DFT results

| Compound | Space group | Case | Theory | Volume per atom [Å³/atom] | experiment |
|---|---|---|---|---|---|
| LaIrH6 (lanthanum iridium hydride) | R-3m, rhombohedral | (11-20) plane strained biaxially by -2.4% | vdW-DF-cx | 8.8 | - |
| Cd3Hg3S2Se4 | P3m1, trigonal | - | r²SCAN+D3(BJ)-ATM | 27.7 | - |
| lead hafnate | Ima2, orthorhombic | - | SCAN+rVV10 | 14.8 | PbHfO3 (Pbam): volume 14.10 Å³/atom (100 K, diffraction) |
| 3R graphite (carbon) | - | under uniaxial strain of -2% in the [11-20] direction | GFN1-xTB (tight binding) | 8.4 | unstrained C (R-3m): volume 8.74 Å³/atom (diffraction) |
| VPtTe4 (vanadium platinum telluride) | P-3m1, trigonal | - | BEEF-vdW | 27.4 | - |
| ordered Cd0.5Hg0.5Se | P3m1, trigonal | superlattice period 4 + 4 | DFT (r2SCAN) | 29.2 | - |
| Na5LiO6 | R32 | - | DFT (PBEsol) | 12.1 | - |
| HfTi2C2 (hafnium titanium carbide) | R-3m, rhombohedral | - | PET-MAD-S 1.6 (machine-learned potential) | 13.1 | - |
| ordered GaP0.6Sb0.4 | R3m, rhombohedral | - | DFT (r2SCAN) | 23.5 | - |
| β-tin | I41/amd, tetragonal | (100) plane strained biaxially by -0.8% | DFT (PBEsol) | 26.7 | unstrained Sn (I41/amd): volume 27.05 Å³/atom (diffraction) |
| ZrTa2N | P4/nmm | - | DFT (r2SCAN) | 15.4 | - |
| CdBe2Zn2Se5 (cadmium beryllium zinc selenide) | R3m, rhombohedral | - | DFT (PBEsol) | 21.2 | - |